Computed values

compound, space group, functional, cell volume per atom [Å³ per atom], measured
Tl2Te3O7, P-1, r2SCANh, 18.4, -
CaNb2O4, "Pbcm, No. 57", HSE06, 12.5, volume 12.55 Å³/atom (diffraction)
MgZrRh, "P4/nmm, No. 129", r2SCAN, 18.2, -
Ba3SrZn2W2O12, R3m, HSE06, 13.2, -
ThSbTe, "P4/nmm, No. 129", r2SCAN+rVV10, 29.9, -
KInTe2, "I4/mcm, No. 140", r2SCAN+rVV10, 33.9, "volume 33.78 Å³/atom (296 K, diffraction)"
Mn6Co5Ga, "Cmmm, No. 65", r2SCAN, 12.3, -
LiZrAs, P4/nmm, r2SCAN+D4, 16.9, -